Computed values

Calculations on the (100) facet of Sc4FeCo3 (I4/mmm) (t_film = 8.7 Å) with DFT-HSE06 yield a computed band gap of 0.00 eV.
Calculations on the (10-10) facet of Pt2PdSn6 (P-3m1) (t_film = 11.8 Å) with DFT (LDA) yield a computed band gap of 0.00 eV.
Calculations on CaMnCl6 (C2) with PBEsol+DMFT yield a computed band gap of 1.72 eV.
Calculations on Sb4Te3 (C2/m) with r2SCAN+D3(BJ) yield a computed band gap of 0.00 eV.
With DFT-HSE06, we obtain for Mg2CdHg2Te5 (C222) a computed band gap of 1.38 eV.
Calculations on the (100) surface of YCuOSe (P4/nmm) (9.6 Å film) with mBEEF yield a computed band gap of 1.16 eV. In the lab, bulk YCuOSe (tetragonal layered LaCuOS-type, P4/nmm) shows a band gap of 2.58 eV (powder, diffuse reflectance).
With DFT-HSE06, we obtain for the (100) facet of LaFeSi2 (Cmcm) (t_film = 6.2 Å) a computed band gap of 0.00 eV.
With HISS, we obtain for Nb2MoSe6 (C2/m) a computed band gap of 0.00 eV.
Calculations on the (11-20) facet of HfZrN2 (P-6m2) (t_film = 4.7 Å) with optB88-vdW yield a computed band gap of 0.00 eV.
Calculations on NbPtCuNi3 (R3m) with DFT (LDA) yield a computed band gap of 0.00 eV.
Calculations on the (001) facet of Ti5WRu6 (Immm) (t_film = 19.4 Å) with DFT (LDA) yield a computed band gap of 0.00 eV.
With DFT (LDA), we obtain for the (11-20) facet of PbGeTeO6 (P312) (t_film = 10.2 Å) a computed band gap of 2.53 eV.
Calculations on SrIrIn2 (Cmcm) with r2SCAN+SOC yield a computed band gap of 0.00 eV.
With DFT-r2SCAN, we obtain for La8Sb2Te4SeS (C2/m) a computed band gap of 0.00 eV.
With HISS, we obtain for a nanosheet of VSnS4 (C2/m) (2-layer stack) (remark: doubtful: the cells may be in different spin or electronic states, so their differences needn't come from the stated change) a computed band gap of 0.73 eV.
Calculations on Y2In4O9 (Cm) with DFT (LDA) yield a computed band gap of 1.50 eV.